DFT results

Co7Al in Fm-3m, (001) in-plane biaxial strain of +1.6% | SCAN | DOS within ~0.2 eV of EF 0.621 states/eV per atom | near-EF spin polarization -40.60 % | largest single-site spin moment (m_max) 1.670 Bohr magnetons
MoGe2 in P6222, +1.5% biaxial strain in the (0001) plane | r2SCAN0 | cell volume per atom 15 Å³/atom [experiment: unstrained MoGe2 (Pnma): volume = 15.65 Å³/atom (diffraction)]
Nb3AlN2 in P63/mmc, -3% biaxial strain in the (0001) plane | r2SCAN+SOC | DOS within ~0.4 eV of EF 0.545 states/eV per atom | energy difference ΔE with respect to the unstrained lattice 1.501 meV atom⁻¹ | mean biaxial stress (tension positive) -0.007 GPa
Mg2ZrTiO6 in R3, +3% equibiaxial strain in (11-20), other strain components zero | r2SCAN | strong-absorption edge at α = 10 × 10⁴ cm⁻¹ 4.115 eV | reflectance at 589 nm 13.93 % | index of refraction at 589 nm 2.191 | extinction coefficient at 589 nm 0.000 | index of refraction at 193 nm 2.217 | extinction coefficient at 193 nm 1.207
AlGaNb2O8 in Cm, +0.5% strain applied along the [001] axis | r2SCAN | length of lattice vector a 12.30 Å | unit cell dimension b 3.781 Å | length of lattice vector c 6.589 Å | theoretical density 4.676 g/cm^3 | mean nearest-neighbor separation 1.874 Å | minimum distance from O to its nearest neighbors 1.795 Å
SiF2O3S2 in P3121 | HSE06+D3(BJ) (remark: doubtful: it includes the strain energy of another functional's geometry) | formation enthalpy -1.4 eV per atom
ZrGaNi6 in P4/mmm | HISS | calculated band-gap energy 0.0 eV
CrTi2NbN4 in C2/m | PBEsol+SOC | magnetic moment per atom 0.1 μB per atom